Simulation summary

* Ta3NbN4O4 [Cm]: PBEsol mh* (harmonic average over directions) 1.062 m0
* ordered Rb0.75Na0.25F [Pm-3m]: AM05 electron band mass 0.54 m0
* sodium vanadium oxide (Na3VO4) [I-42m], Mo_V, biaxial ε∥ = +2.4% on (001), doping level 1/4: PBEsol total magnetization of the cell 1 μB
* Li2CO3 [C2/m]: MACE-MPA-0 (machine-learned potential) V/N 9.5 Å^3/atom [expt.: Li2CO3 (C2/c): volume 9.74 Å³/atom (diffraction)]
* Zn3CdCl8 [R-3m], sheet, 1 layer: LDA E_form -1.28 eV per atom
* TiNbCN [P-1]: PBEsol electronic density of states near the Fermi level (within about 0.4 eV) 0.346 states/eV per atom
* In2Ga4AsSb5 [Pm]: r2SCAN+SOC (remark: doubtful: it includes the strain energy of another functional's geometry) E_form -0.22 eV per atom
* TiVSi4 [P2/c]: PBEsol electronic density of states near the Fermi level (within about 0.4 eV) 0.392 states/eV per atom
* lithium niobium oxide (LiNbO2) [P6_3/mmc], Ti_Nb, biaxial ε∥ = +1% on (0001), doping level 1/8: PBE (remark: doubtful) total magnetization of the cell 0.117 μB, maximum site-projected spin moment 0.044 μB
* Sn3Ge3SeS2Te3 [Cm], (010) surface, 18.6 Å film: r²SCAN VBM depth below vacuum 4.82 eV
* IrRh3As4I4, free-standing 2D crystal: PBE (remark: doubtful: the cell and its end members may not have kept one structure) ΔE_mix vs. isostructural 2D RhAsI and 2D IrAsI -5.388 meV atom⁻¹
* lanthanum nickel arsenide (LaNi2As2) [P4/nmm], (100)-oriented surface, film thickness 4.3 Å: PBE electronic density of states near the Fermi level (within about 0.2 eV) 0.624 states/eV per atom
* scandium indium gallium nitride (Sc6In2GaN9) [P-31m], v_N× (site 2 of 3), vs. pure elements, 36 atoms/cell: PBEsol (remark: doubtful: it includes the strain energy of another functional's geometry) ΔEf 4.48 eV
* K4Ag2SbAs [Amm2]: SevenNet-l3i5 (machine-learned potential) V/N 33.2 Å^3/atom
* PbSi2N4 [I-42d]: PBE cell length a 6.916 Å, unit-cell parameter c 7.052 Å
* Lu2Al2GeSi [Imm2], (100)-oriented surface, film thickness 5.9 Å: PBE (remark: doubtful: the cell's symmetry or starting geometry may have kept it from a lower structure) workfunction 3.85 eV